DFT results

Task: estimate the DFT (PBE) result for trimagnesium diarsenide (Pn-3m).
Answer: crystal density 3.081 g/cm^3, ⟨d_NN⟩ 2.691 angstrom, cell parameter a 6.215 angstrom and mean distance between the arsenic site and the 6 closest atoms 2.691 angstrom
When Mg3As2 (Pn-3m) is measured, a = 6.1 Å (diffraction). When Mg3As2 (Mn2O3 type, Ia-3) is measured, the density is 3.148 g/cm³.

Task: estimate the DFT (PBE) result for rutile-type tungsten(IV) oxide.
Answer: D(E) averaged from about 0.2 eV below to about 0.2 eV above E_F 0.266 states/eV per atom

Task: estimate the DFT-LDA result for In2TeS (Ama2) (at 4 GPa).
Answer: longest In–X distance (X = first-shell neighbor) 4.042 angstrom and volume strain ε_V -10.05 %

Q: What does r2SCAN meta-GGA give for a 2D sheet of cadmium(II) iodide (-2% biaxial strain in its plane)?
A: The computed direct band gap is 3.096 eV.

Task: estimate the EAM (force field) result for CoPt2Fe (R-3m).
Answer: K_0 217 GPa

Q: What does DFT (PBE) give for SnZn3O4 (P3m1)?
A: The computed E_g is 0.2 eV.

Q: What does PBE+SOC give for WSiC2 (R3m)?
A: The D(E) averaged from about 0.2 eV below to about 0.2 eV above E_F is 0.370 states/eV per atom and the average electron speed at the Fermi level is 3.377 10⁵ m/s.

Task: estimate the DFT (PBE) result for Ag3In (P-6m2).
Answer: formation energy 0.0 eV/atom

Task: estimate the DFT (PBEsol) result for Ag5In3Sn4 (Pmm2).
Answer: crystal density 8.735 g/cm^3, ⟨d_NN⟩ 3.006 angstrom, cell parameter a 4.390 angstrom, lattice parameter b 4.430 angstrom, lattice parameter c 13.28 angstrom and average distance from the Sn site to its first coordination shell 3.117 angstrom

Task: estimate the r2SCAN+D3(BJ) result for 2H-PbI2 (P-3m1) (-1.5% biaxial strain in the (0001) plane).
Answer: atomic volume 42 Å^3/atom
As measured, unstrained PbI2 (P-3m1) has a volume of 41.79 Å³/atom (diffraction).

Task: estimate the PBE+U result for Na2ZnV3O8 (R-3m).
Answer: cell parameter a 6.056 angstrom and lattice parameter c 15.74 angstrom

Q: What does PW91 give for SnO2 (P6222)?
A: The atomic volume is 23 Å^3/atom.
Measurements on SnO2 (P42/mnm) find a volume of 11.92 Å³/atom (diffraction).